- Ti<sub>2</sub>ZrHfSi<sub>8</sub> in Cm, #8, tungsten substituting for titanium (W<sub>Ti</sub>), 1 of 4 replaced: DFT (PBE) substitution energy 2.06 eV
- Ge4Si in C2/m, (100) surface, 11.4 Å film, hydrogen-capped: DFT-LDA ionization potential 4.67 eV
- Ga<sub>4</sub>In<sub>2</sub>PAs<sub>5</sub> in Pmm2, #25, aluminum substituting for gallium (Al<sub>Ga</sub>) (next to 3 As and 1 P), 1 of 8 replaced: DFT (PBEsol) lattice constant a 4.077 Å, lattice constant b 12.22 Å, lattice constant c 5.767 Å, mean distance from the doped site to its 4 nearest neighbours 2.440 Å, change in volume per atom 0.040 %
- WHf in Cmmm, #65, (100) face, 6.7-Å-thick slab: DFT-LDA work function 3.83 eV
- Ti<sub>2</sub>CN in R-3m, #166, (11-20) face, 6.0-Å-thick slab: WC density of states within about 0.2 eV of the Fermi level 0.568 states/eV per atom
- Mn in Fm-3m: MEAM (force field) volume 12.5 Å³ per atom [lab value: Mn (I-43m): volume 12.20 Å³/atom (diffraction)]
- Ni2Cu3 in R-3m, (10-11) surface, 6.4 Å film: DFT (PBE) density of states within about 0.2 eV of the Fermi level 1.000 states/eV per atom
- NbTiSi<sub>4</sub> in Amm2, #38, (010) face, 5.3-Å-thick slab: DFT (PBEsol) density of states within about 0.2 eV of the Fermi level 0.680 states/eV per atom
- TaSi2 in P3112, neutral H interstitial, 27-atom cell, Si-rich: DFT (PBE) defect formation energy 0.96 eV
- BiAgBa in P6<sub>3</sub>/mmc, #194, strontium substituting for barium (Sr<sub>Ba</sub>), 1 of 8 replaced: r2SCAN meta-GGA substitution energy 0.28 eV
- In<sub>2</sub>PAs in P-4m2, #115, neutral indium-site vacancy (V<sub>In</sub>), supercell of 32 atoms: PBE+D3(BJ) (remark: doubtful) net spin moment of the cell 0.013 μB, largest spin moment on one atom 0.001 μB
- Fe<sub>2</sub>ThCSi in Cmcm, #63: MACE-MPA-0 (machine-learned potential) lowest optical phonon at the zone centre (negative if imaginary) 80.31 cm⁻¹
- AuCuSn<sub>2</sub> in P-3m1, #164: PET-MAD-S 1.6 (machine-learned potential) (remark: doubtful: the cell and its end members may not have kept one structure) energy of mixing from SnCu and SnAu in the P63/mmc structure -21.24 meV/atom
- PbFCl-type SrFBr, (100) face, 4.2-Å-thick slab: DFT (PBEsol) surface energy 0.25 J/m²
- YAlO3 in R-3c, (11-20) surface, 10.6 Å film: CHGNet 0.3.0 (machine-learned potential) surface energy 0.97 J/m²
- Na<sub>2</sub>KBN<sub>2</sub> in I4/mmm, #139, lead substituting for sodium (Pb<sub>Na</sub>), 1 of 10 replaced: r2SCAN meta-GGA lattice constant a 4.337 Å, lattice constant c 10.07 Å, mean distance from the doped site to its 4 nearest neighbours 2.706 Å, change in volume per atom 4.360 %